DFT results

Within GGA-PBEsol, LiAgNaSb (P6$_{3}$mc) (+1% biaxial strain in the (0001) plane, other dimensions held) is found to have a strain energy of 1.252 meV atom⁻¹ and a mean biaxial stress (tension positive) of 0.916 GPa.
Within GGA-PBEsol, Ga$_{2}$PbTe$_{4}$ (Cccm) (remark: without LO-TO splitting) is found to have an ω$_{max}$(Γ) of 228 cm^-1.
Within r²SCANh, Ga$_{3}$In$_{2}$As$_{3}$P$_{2}$ (R3m) is found to have a calculated band gap E$_{g}$ of 0.92 eV.
Experimentally, BP (F-43m) has a smallest direct gap of 4.25 eV (film, photo- and electroreflectance). Within SCAN0, zinc blende BP (F$\bar{4}$3m) (-2.4% uniaxial strain along [001]) is found to have a calculated minimum direct band gap of 5.002 eV, a strain energy of 7.524 meV atom⁻¹ and a stress along the uniaxial loading direction (positive for tension) of -8.596 GPa.
Within PBEsol+DMFT, rock salt CrC is found to have a calculated band gap E$_{g}$ of 0.00 eV.
SnCuPd$_{2}$ (I4/mmm) (-4.5% biaxial strain in the (010) plane, other dimensions held) was studied in GGA-PBEsol, where its electronic DOS in a window of about ±0.2 eV centered on the Fermi energy equals 0.356 states/eV per atom, its average Fermi velocity equals 8.250 10⁵ m/s, its strain energy equals 81.32 meV atom⁻¹ and its mean biaxial stress (tension positive) equals -21.64 GPa.
Within GGA-PBEsol, Mg$_{3}$RbCsSiAs$_{4}$ (P2) (+4.5% shear strain between [010] and [100]) (remark: doubtful) is found to have a one-third of the trace of the high-frequency dielectric tensor of 7.575 and a long-wavelength refractive index n$_{∞}$ averaged over polarisation directions of 2.752.
Ta$_{6}$C$_{5}$ (C2/m) (+2% biaxial strain in the (001) plane, other dimensions held) was studied in SevenNet-l3i5 (machine-learned potential), where its strain energy equals 14.78 meV atom⁻¹ and its mean biaxial stress (tension positive) equals 9.347 GPa.
MgCaGe (F$\bar{4}$3m) was studied in PBEsol+D3, where its incompressibility equals 46 GPa.
Within r²SCAN, Al$_{3}$PdZr$_{2}$ (R$\bar{3}$m) (+3% uniaxial strain along [1-100]) is found to have a V/N of 17.6 A^3/atom.
Within GGA-PBEsol, Hf$_{5}$Sc (P$\bar{6}$2m) is found to have an intrinsic resistivity at 300 K of 37.6 micro-ohm cm.
Within r²SCAN, Nb$_{2}$CaO$_{6}$ (C2/m) (remark: doubtful) is found to have a harmonic average of the effective mass of holes over crystal directions of 1.507 m_0.
Within GGA-PBEsol, OsRbF$_{6}$ (R$\bar{3}$) is found to have a net magnetization of 0.38 Bohr magnetons per atom.
Li$_{2}$GeN$_{2}$ (I4/mmm) was studied in PET-OMat-S (machine-learned potential), where its V/N equals 14.9 A^3/atom.
Ca$_{2}$SrAs$_{2}$ (P$\bar{3}$m1) (+2.4% biaxial strain in the (0001) plane) was studied in HSE06, where its calculated band gap E$_{g}$ equals 2.03 eV.
Within r²SCAN, Sn$_{4}$Cu$_{2}$Pd (R$\bar{3}$m) is found to have an electronic DOS in a window of about ±0.2 eV centered on the Fermi energy of 0.349 states/eV per atom.
Within rVV10, Ni$_{6}$ZrP$_{4}$ (P$\bar{6}$m2) is found to have an E$_{f}$ of -0.55 eV per atom.
Within SevenNet-l3i5 (machine-learned potential), CuPd$_{2}$V (P4/mmm) is found to have an E$_{f}$ of -0.24 eV per atom.
Within PET-OMAD-S (machine-learned potential), CsSnBr3 (R-3c) is found to have a V/N of 37.7 A^3/atom.
Zn$_{3}$MgSe$_{3}$Te (Amm2) (+3% biaxial strain in the (001) plane, other dimensions held) was studied in r²SCAN, where its average nearest-neighbor distance equals 2.533 Å, its shortest Mg–X distance (X in the first shell) equals 2.619 Å and its maximum distance from Mg to its first-shell neighbors equals 2.658 Å.
Experiment gives Rh (Fm-3m) at ambient pressure an electron–phonon coupling constant of 0.27 (empirical, from tunnelling, Tc and specific heat). Experiment gives Rh (fcc, Fm-3m) at ambient pressure a resistivity of 4.33 μΩ cm (273.15 K, ideal resistivity, impurity part subtracted). Experiment gives Rh (phase not stated) at ambient pressure a resistivity of 4.3 μΩ cm (293 K, soft). Within GGA-PBEsol, hcp Rh (at 12 GPa) is found to have a basal-plane ρ$_{e}$-ph at 300 K of 7.834 micro-ohm cm, a phonon-limited electrical resistivity ρ$_{c}$ at 300 K of 5.117 micro-ohm cm, an electron-phonon coupling parameter of 0.431 and a conduction-electron mean free path at 300 K of 6.281 nm.
Within r²SCAN, BeZnSn2As4 (I-42m) is found to have a unit-cell parameter a of 5.781 Å, a unit cell dimension c of 11.36 Å, a ρ of 5.349 g/cm³ and an average nearest-neighbor distance of 2.389 Å.
Within LDA, Sn$_{2}$Cs$_{2}$PSb (P3m1) (remark: without LO-TO splitting) is found to have an ω$_{max}$(Γ) of 264 cm^-1.
AlCuPdIr (F$\bar{4}$3m) (+0.5% uniaxial strain along [110]) was studied in r²SCAN, where its frequency of the lowest Γ-point optical mode (negative values denote imaginary frequencies) equals 155.0 cm^-1.
Within GGA-PBEsol, HfBiCuS$_{4}$ (Imma) is found to have an E$_{f}$ of -0.86 eV per atom.
Within SCAN+rVV10, TiMg$_{2}$O$_{4}$ (C2/m) is found to have a calculated minimum direct band gap of 3.104 eV.
Within GGA-PBEsol, Ag$_{2}$MgSiS$_{4}$ (I$\bar{4}$) is found to have a V/N of 21.1 A^3/atom.
Within PET-MAD-S 1.6 (machine-learned potential), InFrTe$_{2}$ (P6$_{3}$/mmc) is found to have a Hill shear modulus of 12.85 GPa, a VRH Young's modulus of 33.53 GPa, a single-crystal elastic constant C11 of 41.25 GPa, a single-crystal elastic constant C12 of 22.85 GPa, a single-crystal elastic constant C13 of 17.36 GPa and a single-crystal elastic constant C33 of 61.89 GPa.
Within GGA-PBEsol, LiTlZrF6 (P312) (remark: without LO-TO splitting) is found to have an ω$_{max}$(Γ) of 566 cm^-1.
MoCo$_{2}$Nb$_{2}$Ta (Cmmm) was studied in SG4, where its V/N equals 14.6 A^3/atom.
NiGe$_{2}$ (Pnnm) (on the lattice of PtGe2) was studied in r²SCAN, where its electronic DOS in a window of about ±0.2 eV centered on the Fermi energy equals 0.479 states/eV per atom, its unscreened plasma energy averaged over polarisation directions equals 5.453 eV and its bulk resistivity × MFP, directional mean equals 11.19 10⁻¹⁶ Ω m².
BiRh$_{2}$Nb$_{2}$Sb (P$\bar{4}$m2) was studied in AM05, where its calculated band gap E$_{g}$ equals 0.00 eV.